{"formula": "Zn4Si2O7(OH)2·H2O", "sg": "Imm2", "xc": "BEEF-vdW", "bulk modulus [GPa]": 77, "lab value": "bulk modulus = 70 GPa (hemimorphite, isothermal, pressure derivative fixed at 4, X-ray diffraction)"}
{"formula": "Cr", "sg": "Im-3m", "xc": "r2SCAN", "compressional wave velocity vp [km/s]": 6.38, "transverse acoustic velocity [km/s]": 4.29, "θ_Debye [K]": 592, "lab value": "longitudinal speed of sound = 6850 m/s (A2 (bcc), 323 K), transverse speed of sound = 4.005 km/s (polycrystal, 293 K), Debye temperature = 630 K (compiled low-temperature limit)"}